{"formula": "MoSeTe", "case": "sheet", "xc": "optB88-vdW", "remark": "doubtful: the gap is so narrow that the bands may be crossed or inverted", "calculated minimum direct band gap [eV]": 0.227}
{"formula": "PZT 50/50 (Pb2ZrTiO6)", "sg": "#99", "case": "uniaxial strain ε = -1% along [110]", "xc": "DFT-PBEsol", "volume per atom [Å³/atom]": 13.5}
{"formula": "Sn2GeMgO4", "case": "2D form", "xc": "MACE-MPA-0 (machine-learned potential)", "softest optical mode frequency at q = 0 (negative if unstable) [cm^-1]": -88.21}
{"formula": "Ge", "sg": "R-3m", "xc": "rev-vdW-DF2", "crystal density [g cm⁻³]": 5.123, "mean nearest-neighbor separation [Å]": 2.504, "lattice parameter a [Å]": 4.055, "unit-cell parameter c [Å]": 19.83, "mean bond length between the Ge site and its 3 nearest neighbours [Å]": 2.504, "experiment": "Ge (cubic, Fd-3m): density = 5.323 g/cm³ (298 K)"}
{"formula": "Al12As9SbP2", "sg": "#6", "xc": "HSEsol", "calculated Eg [eV]": 1.88}
{"formula": "WSn2", "sg": "P6422", "xc": "MACE-MPA-0 (machine-learned potential)", "Hill-averaged shear modulus GH [GPa]": 45.66, "Hill-averaged Young's modulus [GPa]": 119.2, "stiffness matrix element C11 [GPa]": 152.2, "stiffness matrix element C12 [GPa]": 45.59, "stiffness matrix element C13 [GPa]": 84.79, "stiffness matrix element C33 [GPa]": 229.2}
{"formula": "Hf3NbO8", "sg": "Pm-3m", "xc": "DFT-PBE", "remark": "doubtful: the average over energy may be far from the value at the Fermi level itself, and can even change the other way", "density of states within about 0.4 eV of the Fermi energy [states/eV per atom]": 0.328}
{"formula": "Ti8N5", "sg": "P-4m2", "case": "-1.5% biaxial strain in the (100) plane", "xc": "DFT-PBEsol", "calculated Eg [eV]": 0.00}
{"formula": "Cd2SSe", "sg": "P4/mmm", "case": "+1.6% uniaxial strain along [001], other dimensions held", "xc": "PBEsol+D3", "E_strain [meV/atom]": 2.761, "σ_uniaxial (tensile > 0) [GPa]": 2.435}
{"formula": "Zn2HfSnO6", "sg": "R3", "case": "+0.8% biaxial strain in the (11-20) plane", "xc": "MACE-MPA-0 (machine-learned potential)", "E_strain [meV/atom]": 1.149, "direction-averaged in-plane stress σip (positive for tension) [GPa]": 1.953}
{"formula": "zirconium ditelluride (ZrTe2)", "case": "2D form, uniaxial strain of -0.5% parallel to the shortest primitive vector", "xc": "DFT-PBE", "softest optical mode frequency at q = 0 (negative if unstable) [cm^-1]": 94.80}
{"formula": "NaCl-type tin selenide", "case": "under biaxial strain of +1.6% in the (001) plane, other dimensions fixed", "xc": "DFT-r2SCAN", "E_strain [meV/atom]": 5.910, "direction-averaged in-plane stress σip (positive for tension) [GPa]": 2.128}
{"formula": "RuMoSi4", "sg": "#67", "xc": "DFT (LDA)", "remark": "doubtful: it includes the strain energy of another functional's geometry", "formation energy per atom [eV/atom]": -0.46}
{"formula": "wurtzite aluminum antimonide", "sg": "#186", "case": "(11-20) biaxial strain, ε = +1%", "xc": "AM05", "hole eff. mass (directional harmonic avg.) [m₀]": 0.199, "E_strain [meV/atom]": 2.025, "direction-averaged in-plane stress σip (positive for tension) [GPa]": 1.074, "experiment": "unstrained AlSb (zincblende, F-43m): hole mass = 0.4 m_e (300 K)"}
{"formula": "PtS2", "case": "sheet", "xc": "DFT-PBEsol", "electron affinity [eV]": 4.54}
{"formula": "silver aluminum sulfide (AgAlS2)", "sg": "#156", "case": "uniaxial strain ε = +2% along [1-100]", "xc": "GW (G₀W₀@PBE)", "calculated minimum direct band gap [eV]": 2.925, "experiment": "unstrained AgAlS2 (I-42d): band gap = 3.13 eV (single crystal, room-temperature gap)"}